Within PBE+D3(BJ), a Mg2ZnO3(10-10) slab (P-3m1) (slab thickness = 7.8 Å) is found to have a VBM depth below vacuum of 4.0 eV.
Within r2SCAN, a chalcopyrite zinc tin diarsenide(110) slab (I-42d) (slab thickness = 10.3 Å) is found to have a VBM depth below vacuum of 5.1 eV.
The (100) surface plane of hafnium zirconate (HfZrO4) (Pmmn) (slab thickness = 7.2 Å) was studied in PBEsol, where its VBM depth below vacuum equals 5.9 eV.
The (100) surface of RbTlO (P4/nmm) (12.7 Å film) was studied in PBE+D3, where its VBM depth below vacuum equals 3.5 eV.
Within r2SCAN, the (001) surface plane of caesium triiodide (CsI3) (Pnma) (slab thickness = 15.1 Å) is found to have a VBM depth below vacuum of 6.2 eV.
Within PBEsol, a sheet of PbSb2Te4 is found to have a VBM depth below vacuum of 5.1 eV.
Within PBEsol, the (100) surface plane of zirconium oxide (ZrO2) (Pca21) (slab thickness = 10.5 Å) is found to have a VBM depth below vacuum of 7.3 eV.
As measured, the (110) surface of InP (F-43m) has an ionisation energy of 5.85 eV ((110) face, photoemission). Within PBEsol, the (110) surface plane of indium(III) phosphide (InP) (slab thickness = 16.6 Å) is found to have a VBM depth below vacuum of 5.2 eV.